| Crystal | Space group | Method | Result | experiment |
|---|---|---|---|---|
| infinite-layer SrFeO2 | P4/mmm | r2SCAN+U | cell volume per atom 13.9 Å3/atom | volume = 13.84 Å³/atom (diffraction) |
| Eu2GaO4 | I4/mmm | r2SCAN+rVV10 | cell volume per atom 12.6 Å3/atom | - |
| tetragonal double perovskite strontium zinc tungstate | - | DFT (r2SCAN) | enthalpy of formation -2.71 eV per atom | - |
| RbVF3 | Pm-3m | r2SCAN+rVV10 | mass density 4.47 g cm⁻³; energy above the convex hull of competing phases -28 meV atom⁻¹; E_coh 4.82 eV per atom | - |